## ordered Hg₀.₅Zn₀.₅S (No. 31)
r²SCAN results
cell volume per atom: 22 Å³/atom

## ordered Mg₀.₃₇₅Zn₀.₅Cd₀.₁₂₅S₀.₂₅Se₀.₂₅Te₀.₅ (No. 1)
MACE-MPA-0+D3(BJ) (machine-learned potential) results
cell volume per atom: 27 Å³/atom

## MoNbS₈TaZr (No. 25)
rVV10 results
cell volume per atom: 20 Å³/atom

## magnesium orthovanadate (Mg₃V₂O₈) (No. 166)
SevenNet-0 (machine-learned potential) results
cell volume per atom: 11 Å³/atom

## MgCd2HgTe4 (I-4)
HSE results
cell volume per atom: 35 Å³/atom

## CuS (F-43m)
r²SCAN results
cell volume per atom: 17 Å³/atom
measured: CuS (P63/mmc): volume = 17.01 Å³/atom (diffraction)

## LiTaRuSi (F-43m)
SevenNet-0 (machine-learned potential) results
cell volume per atom: 14 Å³/atom

## Mo₂V₉ (No. 12)
r²SCAN results
cell volume per atom: 14 Å³/atom

## Co₃Mn₂Pt₃ReV₃ (No. 2)
GGA-PBEsol results
remark: doubtful
cell volume per atom: 12 Å³/atom

## ordered CuTe₀.₃₇₅Se₀.₁₂₅S₀.₅ (No. 1)
PET-OMAD-S (machine-learned potential) results
cell volume per atom: 19 Å³/atom

## Hf2TiS4Se2 (Cm)
HSE06+D3 results
cell volume per atom: 23 Å³/atom

## ordered Sr₁.₅Ca₀.₅CuSb (No. 115)
GGA-PBEsol results
cell volume per atom: 28 Å³/atom